- orthorhombic CsH2I [Pmmn, no. 59], tellurium substituting for iodine, substituted fraction x = 1/8: HSEsol calculated widest DOS gap near the Fermi level EF 3.008 eV, calculated HOMO-LUMO energy gap ΔEHL 1.206 eV, net μ_spin per cell 1 μ_B, largest on-site spin moment 0.563 μ_B
- triclinic CaZrGeO5 [P-1, no. 2], tantalum substituting for zirconium (site 2 of 2), substituted fraction x = 1/4: MS0 calculated widest DOS gap near the Fermi level EF 4.067 eV, calculated HOMO-LUMO energy gap ΔEHL 0.000 eV
- BaSb2P [C2/m]: HSE calculated widest DOS gap near the Fermi level EF 0.326 eV, calculated HOMO-LUMO energy gap ΔEHL 0.326 eV
- Ga8P2As5Sb [Pm], Zn substituting for Ga (site 5 of 8), 1 in 16: HSE calculated widest DOS gap near the Fermi level EF 0.722 eV, calculated HOMO-LUMO energy gap ΔEHL 0.000 eV
- orthorhombic BaCu4Se3 [Cmcm, no. 63]: HISS calculated widest DOS gap near the Fermi level EF 0.955 eV, calculated HOMO-LUMO energy gap ΔEHL 0.955 eV
- MgCdS2 [P-4m2]: HSE calculated widest DOS gap near the Fermi level EF 3.142 eV, calculated HOMO-LUMO energy gap ΔEHL 3.142 eV
- Rb2NaTlF6 [Fm-3m]: HSE12s calculated widest DOS gap near the Fermi level EF 6.277 eV, calculated HOMO-LUMO energy gap ΔEHL 6.277 eV
- CaBi2O6 [P42/mnm], Mo substituting for Bi, 1 in 8: HSE (remark: doubtful: a missing or small moment may come from starting with too little spin, or none) calculated widest DOS gap near the Fermi level EF 0.906 eV, calculated HOMO-LUMO energy gap ΔEHL 0.000 eV
- sphalerite (ZnS), tellurium substituting for zinc, substituted fraction x = 1/16: HSE calculated widest DOS gap near the Fermi level EF 2.249 eV, calculated HOMO-LUMO energy gap ΔEHL 2.249 eV [experimental value: undoped ZnS (sphalerite, F-43m): band gap = 3.6 eV]
- orthorhombic In7AlSb8 [Amm2, no. 38], neutral interstitial indium, calculated in a cell of 32 atoms: HSE calculated widest DOS gap near the Fermi level EF 0.467 eV, calculated HOMO-LUMO energy gap ΔEHL 0.000 eV
- triclinic K2Cu3Se4O12 [P-1, no. 2], fluorine substituting for oxygen (site 5 of 6), substituted fraction x = 1/24: HISS (remark: doubtful) calculated widest DOS gap near the Fermi level EF 1.278 eV
- tetragonal Rb2GeCl4Br2 [I4/mmm, no. 139]: DD-r²SCANH (remark: doubtful) calculated widest DOS gap near the Fermi level EF 4.181 eV
- orthorhombic Bi2SiO5 [Cmc21, no. 36], gallium substituting for silicon, substituted fraction x = 1/4: r²SCAN calculated widest DOS gap near the Fermi level EF 2.964 eV, calculated HOMO-LUMO energy gap ΔEHL 0.256 eV
- tetragonal Ba2Zn2AsSbF2 [P4mm, no. 99]: HSE calculated widest DOS gap near the Fermi level EF 0.531 eV, calculated HOMO-LUMO energy gap ΔEHL 0.531 eV
- InSbSeTe2, neutral Se vacancy in a sheet, 35-atom cell: HSE calculated widest DOS gap near the Fermi level EF 0.985 eV, calculated HOMO-LUMO energy gap ΔEHL 0.985 eV
- low cristobalite (SiO2), gold substituting for silicon, 25% Au doping: RS-DDH (remark: doubtful: the run may have ended in a false, metastable or unconverged electronic or spin state) calculated widest DOS gap near the Fermi level EF 3.352 eV, calculated HOMO-LUMO energy gap ΔEHL 0.000 eV, largest on-site spin moment 0.248 μ_B [experimental value: undoped SiO2 (quartz, P3121): band gap = 9.0 eV (approximate)]
- tetragonal K2Ca2SbBi [P4mm, no. 99], arsenic substituting for bismuth, substituted fraction x = 1/4: HSE calculated widest DOS gap near the Fermi level EF 1.789 eV, calculated HOMO-LUMO energy gap ΔEHL 1.789 eV
- CsRb2Ag3Bi2 [R-3m], neutral H interstitial, 32-atom cell: r²SCAN calculated widest DOS gap near the Fermi level EF 0.770 eV, calculated HOMO-LUMO energy gap ΔEHL 0.000 eV
- K2NiF4-type K2ZnF4, chlorine substituting for fluorine (6-fold site), substituted fraction x = 1/20: HSE calculated widest DOS gap near the Fermi level EF 6.315 eV, calculated HOMO-LUMO energy gap ΔEHL 6.315 eV
- MgPb3S3Se [R3m], neutral Se vacancy, 32-atom cell: MS0 calculated widest DOS gap near the Fermi level EF 0.634 eV, calculated HOMO-LUMO energy gap ΔEHL 0.634 eV
- K2Li2SSe [P4mm], neutral Li vacancy, 24-atom cell: HSE calculated widest DOS gap near the Fermi level EF 3.349 eV, calculated HOMO-LUMO energy gap ΔEHL 0.128 eV, net μ_spin per cell 1 μ_B, largest on-site spin moment 0.268 μ_B
- tetragonal LaVO4, sodium substituting for lanthanum, substituted fraction x = 1/6: HSE calculated widest DOS gap near the Fermi level EF 3.578 eV, calculated HOMO-LUMO energy gap ΔEHL 0.410 eV, net μ_spin per cell 2 μ_B, largest on-site spin moment 0.432 μ_B [experimental value: undoped LaVO4 (monoclinic monazite, P21/c): band gap = 3.4 eV (powder, 300 K, diffuse reflectance)]
- V2Sn2S3Se5, neutral sulfur vacancy (site 1 of 3) in a sheet, calculated in a cell of 36 atoms: HSE (remark: doubtful) calculated widest DOS gap near the Fermi level EF 0.886 eV
- tetragonal KNbO3, antimony substituting for niobium, 25% Sb doping: HSE calculated widest DOS gap near the Fermi level EF 3.708 eV, calculated HOMO-LUMO energy gap ΔEHL 3.708 eV